Compound & Symmetry & System & lab value & Functional & Remark & Result \\
\hline
orthorhombic Zn5SSe3Te & Imm2, orthorhombic & - & - & r²SCAN & - & lattice parameter a 4.039 Å; unit cell dimension b 4.040 Å; unit-cell parameter c 28.39 Å; density 5.186 g/cc; average nearest-neighbor distance ⟨dNN⟩ 2.449 Å \\
tetragonal In2CdZnMg2 & P-4m2, tetragonal & - & - & HSE12s & - & cell volume per atom 24.0 Å3/atom \\
Ga2AlBSb4 & P3m1 & -1% biaxial strain in the (0001) plane & - & r2SCAN+SOC & - & calculated band gap Eg 0.00 eV \\
antifluorite dilithium telluride & - & ε_biax = -1% in the (001) plane & - & rev-vdW-DF2 & - & lowest zone-center optical phonon frequency (negative if imaginary) 253.2 cm-1 \\
rhombohedral FeGeF6 & R-3, rhombohedral & - & - & PET-OMat-S (machine-learned potential) & - & lowest zone-center optical phonon frequency (negative if imaginary) 93.05 cm-1 \\
MgHf2C & R3m & - & - & MACE-MPA-0 (machine-learned potential) & - & elastic constant C44 28.15 GPa; Poisson's ratio νH in the Hill approximation 0.289 \\
Cd2MnS3 & P63mc & - & - & MACE-MPA-0 (machine-learned potential) & not the ground state & lowest zone-center optical phonon frequency (negative if imaginary) 23.91 cm-1 \\
monoclinic WAs2 (tungsten diarsenide) & C2/m, monoclinic & +2% [010] uniaxial strain & - & PET-OMat-S (machine-learned potential) & - & cell volume per atom 17.5 Å3/atom \\
monoclinic Li2RbCs3P2 & Pm, monoclinic & - & - & PBEsol & - & cell volume per atom 33.0 Å3/atom \\
tetragonal W3Al2Ta & P4/mmm, tetragonal & - & - & LDA & - & cell volume per atom 15.3 Å3/atom \\
trigonal Sn2NiAuPd & P3m1, trigonal & under biaxial strain of +1% in the (10-10) plane, other dimensions fixed & - & MACE-MPA-0 (machine-learned potential) & without LO-TO splitting & highest Γ-point phonon frequency 186 cm-1 \\
tetragonal V2HfO4 & I41/amd, tetragonal & - & - & r²SCAN & without LO-TO splitting & highest Γ-point phonon frequency 691 cm-1 \\
orthorhombic PbO (plumbous oxide) & Pmn21, orthorhombic & - & - & r2SCAN+rVV10 & without LO-TO splitting & highest Γ-point phonon frequency 434 cm-1 \\
hexagonal PtB3 & P-6m2, hexagonal & - & - & HSE06 & - & cell volume per atom 8.8 Å3/atom \\
MgSc2O4 & R3m & - & - & PBEsol & - & lowest zone-center optical phonon frequency (negative if imaginary) 142.5 cm-1; average high-frequency dielectric constant 4.078; κl,avg (300 K) 16.19 W m-1 K-1; lattice thermal conductivity perpendicular to the c axis at room temperature 17.27 W m-1 K-1; κL,c(300 K) 14.04 W m-1 K-1; κl,avg (300 K, no isotope scattering) 16.27 W m-1 K-1 \\
tetragonal ZnCaSr2 & P4mm, tetragonal & - & - & PBEsol & - & cell volume per atom 36.6 Å3/atom \\
orthorhombic WZrSi & Pnma, orthorhombic & - & - & r²SCAN & - & ΔHf -0.68 eV atom⁻¹ \\
monoclinic Zn3Mg2S2SeTe2 & Cm, monoclinic & - & - & r²SCAN & - & conduction-band effective mass 0.19 m_0 \\
tetragonal IrCeSi3 & I4mm, tetragonal & - & - & HSE12s & doubtful & cell volume per atom 17.6 Å3/atom \\
orthorhombic CuNiC4N4 & Cmcm, orthorhombic & - & - & rVV10 & - & maximum local spin moment 0.650 μB \\
α-germanium(II) selenide & Pnma, orthorhombic & - & volume 22.57 Å³/atom (diffraction) & rVV10 & - & cell volume per atom 25.1 Å3/atom \\
CsLi2Sb & Pmmn & - & - & PET-OMat-S (machine-learned potential) & - & bulk modulus B0 15 GPa \\
cubic AlFeMnW & F-43m, cubic & ε_biax = +1% in the (001) plane & - & PBEsol & - & DOS within ~0.2 eV of EF 0.262 states/eV per atom; Fermi-surface average of vF 2.174 10⁵ m/s; energy relative to the unstrained structure 3.811 meV atom⁻¹; average of the two in-plane principal stresses (tension taken as positive) 4.933 GPa \\
tetragonal CuRu2NbTa2 & P4mm, tetragonal & - & - & PBEsol & doubtful & Drude plasma frequency for light polarized along c 2.448 eV \\